Calculated properties

Task: estimate the rev-vdW-DF2 result for ScSbTe$_{3}$ (Cmc2$_{1}$, orthorhombic).
Answer: directionally averaged hole effective mass (harmonic mean) 0.268 m₀

Q: What does mTASK give for Pb3CdSSe3 (Imm2) (+2% uniaxial strain along [100], other dimensions held)?
A: The calculated E$_{gap}$ is 1.8 eV.

Q: What does DFT (r2SCAN) give for CoNiAgSb$_{4}$ (C2/m, monoclinic)?
A: The cell volume per atom is 21 Å^3/atom.

Task: estimate the DFT (PBEsol) result for TaCo$_{6}$Ge$_{5}$ (Cmmm, orthorhombic).
Answer: E$_{form}$ -0.2 eV/atom

Q: What does DFT-LDA give for Ta3WCo8 (R3m) (spins ferromagnetic)?
A: The density of states N(E) averaged over approximately E$_{F}$ ± 0.4 eV is 1.493 states/eV per atom and the largest atomic spin magnetic moment is 0.012 μB.

Task: estimate the DFT (PBEsol) result for Sn5SSe4 (C2/m).
Answer: lattice parameter a 13.85 angstrom, b-axis lattice constant 4.180 angstrom, unit-cell parameter c 10.22 angstrom, crystallographic density D$_{x}$ 6.067 g/cm^3, mean nearest-neighbour (NN) spacing 2.928 angstrom and conventional unit cell angle β 119.4 °

Task: estimate the GW (G₀W₀@r2SCAN) result for KNa$_{2}$Au$_{3}$AsP (P1, triclinic).
Answer: calculated E$_{gap}$ 0.2 eV

Q: What does DFT (PBEsol) give for Cs$_{2}$OsCl$_{2}$Br$_{4}$ (I4/mmm, tetragonal)?
A: The total magnetic moment per atom is 0.2 μB/atom.

Q: What does DFT (r2SCAN) give for PdNi4Ag (F-43m) (remark: doubtful: a missing or small moment may come from starting with too little spin, or none)?
A: The density of states N(E) averaged over approximately E$_{F}$ ± 0.2 eV is 1.238 states/eV per atom.

Q: What does DFT (PBEsol) give for NaAuC$_{2}$ (P4/mmm, tetragonal) ((001) in-plane biaxial strain of +2%)?
A: The calculated smallest valence-to-conduction band gap at the same k-point is 1.246 eV.

Q: What does DFT (PBEsol) give for Ga$_{6}$N$_{3}$P$_{2}$As (Pmm2, orthorhombic)?
A: The cell volume per atom is 16 Å^3/atom.

Q: What does hybrid DFT (HSE06) give for cubic indium nitride (pressurized to 10 GPa)?
A: The cell volume per atom is 15 Å^3/atom.
Experimentally, InN (P63mc) at ambient pressure has a volume of 15.39 Å³/atom (diffraction).

Task: estimate the DFT (PBEsol) result for IrCo$_{6}$Ni$_{5}$ (Cmmm, orthorhombic) (+4.5% [001] uniaxial strain, lateral dimensions fixed).
Answer: total magnetic moment per atom 1.2 μB/atom

Q: What does DFT (r2SCAN) give for ferroelectric orthorhombic zirconium dioxide ((010) in-plane biaxial strain of -1.5%)?
A: The cell volume per atom is 11 Å^3/atom.
Measurements on unstrained ZrO2 (Pca21) find a volume of 11.28 Å³/atom (diffraction).

Q: What does DFT (PBEsol) give for CaCrO$_{2}$ (P4/mmm, tetragonal) (at the lattice parameters of CaCuO$_{2}$)?
A: The calculated E$_{gap}$ is 0.0 eV.

Task: estimate the DFT (PBEsol) result for MoWCr$_{10}$ (P$\bar{1}$, triclinic).
Answer: cell volume per atom 12 Å^3/atom

Task: estimate the hybrid DFT (HSE06) result for Zr$_{5}$Al$_{2}$C$_{3}$ (R$\bar{3}$m, rhombohedral).
Answer: cell volume per atom 16 Å^3/atom

Q: What does DFT (r2SCAN) give for TaTiIr$_{10}$ (Pmmm, orthorhombic)?
A: The lattice parameter a is 3.869 angstrom, the b-axis lattice constant is 3.876 angstrom, the unit-cell parameter c is 11.64 angstrom, the crystallographic density D$_{x}$ is 20.46 g/cm^3 and the mean nearest-neighbour (NN) spacing is 2.710 angstrom.

Task: estimate the PBEsol+SOC result for triuranium octaoxide (Cmmm, orthorhombic) ((010) in-plane biaxial strain of +0.75%) (remark: doubtful).
Answer: total magnetic moment per atom 0.1 μB/atom

Task: estimate the HSE03 result for pyrochlore scandium disilicate (sheared by +6.75% between the [001] and [110] axes).
Answer: calculated smallest valence-to-conduction band gap at the same k-point 5.364 eV

Task: estimate the BEEF-vdW result for Ca2Ag3Ga (R-3m).
Answer: E$_{form}$ -0.3 eV/atom

Task: estimate the DFT (r2SCAN) result for Hf$_{3}$AlC (Cmcm, orthorhombic).
Answer: E$_{form}$ -0.7 eV/atom

Task: estimate the SOGGA result for Hg$_{3}$Zn$_{5}$S$_{5}$Se$_{3}$ (P3m1, trigonal) ((0001) in-plane biaxial strain of +0.5%).
Answer: cell volume per atom 22 Å^3/atom

Task: estimate the hybrid DFT (HSE06) result for carbon diselenide (P4$_{2}$/mnm, tetragonal) (optimized under 4 GPa with P41212 as input).
Answer: calculated E$_{gap}$ 1.5 eV